DFT results

1. YLuAl2O6 (yttrium lutetium aluminum oxide) [P-3m1]: PET-OMat-S+D3(BJ) (machine-learned potential) atomic volume 11.5 A^3/atom
2. ordered Ta1.5Nb1.5Sn [Pmm2]: GGA-PBEsol atomic volume 18.2 A^3/atom
3. hexagonal YAlO3 [P63/mmc], at 4 GPa: GGA-PBEsol atomic volume 11.4 A^3/atom [observed: YAlO3 (P63/mmc) at ambient pressure: volume = 12.34 Å³/atom (diffraction)]
4. Ga2AlAs3 (gallium aluminum arsenide) [Imm2]: GGA-PBEsol atomic volume 23.0 A^3/atom
5. CsRbPtCl6 [F-43m], at 8 GPa: GGA-PBE atomic volume 23.0 A^3/atom
6. B2AlSb3 [I-4m2]: GGA-PBEsol atomic volume 21.4 A^3/atom
7. ScGa2AlO6 [R3]: MACE-MPA-0 (machine-learned potential) atomic volume 10.1 A^3/atom
8. Tl2Ge2Br3I3 [Pmmm], at 1.5 GPa: PET-OMat-S (machine-learned potential) atomic volume 35.4 A^3/atom
9. face-centered cubic palladium: GFN1-xTB (tight binding) atomic volume 15.8 A^3/atom [observed: volume = 14.75 Å³/atom (diffraction)]
10. YScInN3 (yttrium scandium indium nitride) [P-3m1], P-3m1 order with 0% unlike pairs: GGA-PBE atomic volume 13.1 A^3/atom
11. WMoS2Se2 [P-6m2]: MACE-MPA-0+D3(BJ) (machine-learned potential) atomic volume 19.2 A^3/atom
12. VNbS4 (vanadium niobium sulfide) [Cmmm], at 2 GPa: LDA atomic volume 17.7 A^3/atom
13. VPt3Se8 (vanadium platinum selenide) [P-3m1]: PBE+D3(BJ) atomic volume 20.0 A^3/atom
14. ordered Ge1.5Si1.5N4 [Pm], +1.5% uniaxial strain along [100]: CHGNet 0.3.0 (machine-learned potential) atomic volume 11.8 A^3/atom
15. GaB3N2P2 [P3m1]: PBE+D3(BJ) atomic volume 11.7 A^3/atom
16. LuIn2Bi2As (lutetium indium bismuth arsenide) [P-6m2]: r2SCAN+rVV10 atomic volume 36.4 A^3/atom
17. Ta3Nb3Ga2 [Pmm2]: GGA-PBEsol atomic volume 16.8 A^3/atom
18. Mo3InSe3 (molybdenum indium selenide) [P6_3/m]: LDA atomic volume 20.5 A^3/atom
19. Nb2V2CN3 [Cm], -3% uniaxial strain along [001]: PET-OMAD-S (machine-learned potential) atomic volume 9.6 A^3/atom
20. TaNbN (tantalum niobium nitride) [Cm], -0.8% biaxial strain in the (001) plane: GGA-PBEsol atomic volume 13.0 A^3/atom
21. MgSc2PbO6 [P-6m2]: GGA-PBE atomic volume 12.9 A^3/atom
22. BN [Fmm2]: LDA atomic volume 8.6 A^3/atom [observed: BN (F-43m): volume = 5.91 Å³/atom (diffraction)]
23. GaBNAs [P-6m2]: PBE+D3(BJ) atomic volume 16.8 A^3/atom
24. MoWS3Se [Pm]: rVV10 atomic volume 19.2 A^3/atom